Formula	Space group	Case	lab value	Theory	Remark	Result
Ca2ZrO4	Pbam	-	-	an estimate of Ce³⁺'s light (PBEsol ΔSCF and a learned potential's force constants)	-	Ce(III) luminescence Stokes shift (est.) 0.30 eV; predicted full width at half maximum of each of the two Ce³⁺ emission sub-bands at room temperature 235 meV
zinc telluride	P6422, No. 181	substitutional Sn on the Te site	-	r2SCAN+rVV10, against HSE06's band edges	-	donor transition level below the conduction band minimum 1.00 eV; acceptor CTL w.r.t. VBM 0.61 eV; ionisation energy of the defect's deepest level with respect to the closer band edge 0.61 eV
Nb7Sn	Fmmm, No. 69	-	-	DFT-r2SCAN	-	calculated density 8.40 g cm⁻³; energy relative to competing phases 250 meV per atom; cohesive energy per atom 5.90 eV atom⁻¹; total DOS at the Fermi energy 1.10 per eV per atom
K4Pt2C4H	Cm, No. 8	-	-	r2SCAN+rVV10	-	calculated density 4.20 g cm⁻³; cohesive energy per atom 4.54 eV atom⁻¹; total DOS at the Fermi energy 0.12 per eV per atom
Bi7TaSb24Se48	Cm, No. 8	-	-	r2SCAN+rVV10	the magnetic order is undecided	maximum local magnetic moment 0.92 Bohr magnetons; magnetisation μ_0M 0.00 T; absolute value of the spin polarization at E_F 0.00 %; energy gain of the FM state over the most stable alternative spin configuration -3 meV per magnetic atom
Bi3InSn2Se8	C2/m, No. 12	-	-	r2SCAN+rVV10	-	ΔH_f -0.48 eV atom⁻¹
BSe	C2/m	-	-	HSE06+D3	-	magnetic moment 0.00 μB per atom
cinnabar-type mercury selenide	-	-	HgSe (F-43m): cohesive energy 344 kJ/mol (heats of formation); HgSe (tiemannite, F-43m): density 8.266 g/cm³	r2SCAN+rVV10	-	calculated density 8.89 g cm⁻³; energy relative to competing phases -157 meV per atom; cohesive energy per atom 1.98 eV atom⁻¹
chalcopyrite silver gallium telluride	-	-	-	HSE06+D3	-	magnetic moment 0.00 μB per atom
Pr17Dy6ScO36	P1, No. 1	-	-	DFT-r2SCAN	-	calculated density 6.59 g cm⁻³; energy relative to competing phases 21 meV per atom
Ca35TaN12Te18	P1	-	-	r2SCAN+rVV10	-	average volume per atom 24.6 Å³ per atom
YAsTe	Pnma, No. 62	-	-	r2SCAN+rVV10	-	average volume per atom 25.2 Å³ per atom
BaBi2O5	Cmcm, No. 63	-	-	DFT-r2SCAN	-	average volume per atom 17.7 Å³ per atom
GaAl3P4	P-43m, No. 215	substitutional Fe on the Al site	-	the study of a defect (r2SCAN, along one configuration coordinate)	-	FWHM of the defect emission band at room temperature 0.17 eV
CaCu9Si2	I41/amd, No. 141	(321) face	-	DFT-r2SCAN	-	surface energy σ 1.46 J/m^2
lanthanum hafnate pyrochlore	-	-	-	r2SCAN+rVV10	-	average volume per atom 14.1 Å³ per atom
Ag5SiO4	Pnnm, No. 58	(010) face	-	DFT-r2SCAN	-	surface energy σ 0.59 J/m^2
Fe5Al6	I4/mmm, No. 139	-	-	BEEF-vdW	-	magnetic moment 0.00 μB per atom
Rb2(OH)Br	P21/m, No. 11	-	-	r2SCAN+rVV10	-	average volume per atom 25.5 Å³ per atom
Ho2FeAl8	P4/mmm, No. 123	H at an interstitial site	-	DFT-r2SCAN	4f moments left out	change in the cell's net magnetic moment due to a single hydrogen interstitial 0.21 Bohr magnetons
CsAg2AuTe2	C2/m	-	-	r2SCAN+rVV10	-	ΔH_f -0.43 eV atom⁻¹
W7Mo	Im-3m, No. 229	dilute solid solution of tin	-	DFT-PBEsol	-	tin heat of solution 1.40 eV; E_sol(Sn) at the solubility limit 1.45 eV; misfit volume of Sn 3.6 Å³
Hf5O2N5	C2/m	(31-3) surface	-	DFT-r2SCAN	-	surface energy σ 1.82 J/m^2
zincblende magnesium selenide	-	substitutional Al on the Mg site	-	r2SCAN+rVV10, against HSE06's band edges	-	donor transition level below the conduction band minimum 0.29 eV; ionisation energy of the defect's deepest level with respect to the closer band edge 0.29 eV